First-principles data

With hybrid DFT (HSE06), we obtain for orthorhombic Ag2CrO4 a calculated minimum direct energy gap of 2.97 eV, a ρ_calc of 5.44 g cm⁻³ and a decomposition energy ΔEd (compound minus competing phases) of 16 meV/atom. Measurements on it find a density of 5.63 g/cm³ (298 K).
With DFT (r2SCAN), we obtain for Y16FeSe15S16 (#1) a ρ_calc of 4.57 g cm⁻³, a decomposition energy ΔEd (compound minus competing phases) of 27 meV/atom, an energy of cohesion of 5.19 eV/atom and a density of states at the Fermi level of 0.01 per eV per atom.
With DFT (r2SCAN), we obtain for BaCdO2 (#62) a surface oxygen vacancy formation energy of 2.71 eV.
With DFT (r2SCAN), we obtain for the (100) surface of BaWTeO5F2 (P21/c) a surface energy γ of 0.42 J/m^2.
Calculations on Tm2PdGe (P21/m) with DFT (r2SCAN) yield a ΔHf of -1.01 eV/atom.
With DFT (r2SCAN), we obtain for the (10-17) Ti2TaMo2 surface (#166) a vacuum work function of 3.62 eV.
Calculations on tetragonal CaTiO3 with DD-r2SCANH yield a difference between the lowest direct and fundamental band gaps (E_dir − Eg) in DD-r2SCANH of 0.01 eV.
Calculations on pyrochlore Pr2Sn2O7 with DFT (r2SCAN) yield a ΔHf of -2.77 eV/atom.
With DFT (r2SCAN), we obtain for Ho6Pd2In (#71) (remark: 4f levels left out) a calculated bandgap energy of 0.00 eV.
Calculations on Sr2ScRuO6 (C2/m) with r2SCAN+rVV10 yield a site magnetic moment (max.) of 1.53 Bohr magnetons, a μ_0M_s of 0.00 T and an energy of the lowest non-ferromagnetic order relative to the ferromagnetic state of -65 meV per magnetic atom. Experiment gives Sr2ScRuO6 (P21/c) an ordered moment of 1.97 μB (for Ru, 3 K, neutron powder diffraction).
Calculations on AgCd8Zn7Sn16Sb32 (P-4) with r2SCAN+rVV10 yield a ΔHf of -0.05 eV/atom.
With r2SCAN+rVV10, we obtain for Sr2La2O5 (Cmce) a cell volume per atom of 15.8 Å³ per atom.